[PET-OMAD-S (machine-learned potential)] fcc Ir (space group Fm-3m): atomic volume = 14.0 Å³/atom; vs lab value: volume 14.15 Å³/atom (diffraction)
[GFN1-xTB (tight binding)] Al4PAs2Sb (space group R3m), at 3 GPa: atomic volume = 21.5 Å³/atom
[r2SCAN+rVV10] Re3Se4Te2 (space group P-3m1): atomic volume = 21.5 Å³/atom
[DFT (r2SCAN)] Sc2MoGa5 (space group I4mm): atomic volume = 16.6 Å³/atom
[Stillinger-Weber (force field)] Cd3Zn3SeTe5 (space group P3m1), at 2 GPa: atomic volume = 28.9 Å³/atom
[r2SCAN+D3(BJ)] tellurium disulfide (TeS2) (space group R-3m): atomic volume = 24.8 Å³/atom
[DFT (r2SCAN)] Na2TlPBr6 (space group R-3): atomic volume = 33.1 Å³/atom
[DFT (r2SCAN)] Sr3Ca3PbS8 (space group R-3m): atomic volume = 26.6 Å³/atom